cesium gold oxide (CsAuO) (Cmcm, orthorhombic) by PBE+D3 => volume per atom 31 Å^3/atom [observed: CsAuO (I4/mmm): volume 26.54 Å³/atom (diffraction)]
Mo1 S2 Se2 W1 (P6̄m2, hexagonal) by GFN1-xTB (tight binding) (remark: doubtful: it relaxed to a cell whose proportions differ from the given one's by over 8%) => volume per atom 18 Å^3/atom